DFT results

[GGA-PBEsol] orthorhombic NbWSi4(100) surface [Cmmm, orthorhombic], 4.6 Å film: density of electronic states g(E) within roughly 0.2 eV on either side of the Fermi level = 0.651 states/eV per atom
[RPBE] Sc4AlN5 [Immm]: calculated lowest direct bandgap = 0.834 eV
[optB88-vdW] hexagonal WMoTe4 [P-6m2, hexagonal], neutral tellurium vacancy (next to 3 W), 24-atom cell, from the pure elements (remark: doubtful: it includes the strain energy of another functional's geometry): formation enthalpy = 2.81 eV
[GGA-PBEsol] zinc-blende InAs [F-43m, cubic]: cell volume per atom = 28.2 A^3/atom [experimental value: volume = 27.79 Å³/atom (diffraction)]
[rSCAN] orthorhombic PbI2 [Cmce, orthorhombic]: calculated band gap Eg = 2.58 eV [experimental value: PbI2 (P-3m1): band gap = 2.6 eV (300 K)]
[DFT-LDA] rhombohedral GaTe [R3m, rhombohedral], 2D form, 2 layers: directional harmonic mean hole mass ⟨1/mh*⟩⁻¹ = 1.168 mₑ
[GGA-PBE] TaWMo [Fmm2], (010) surface, 6.8 Å film: density of electronic states g(E) within roughly 0.2 eV on either side of the Fermi level = 0.936 states/eV per atom
[PBE+D3(BJ)] monoclinic SnSSe [C2/m, monoclinic], 2D form, 1 layer: energy of cleavage = 0.33 J/m²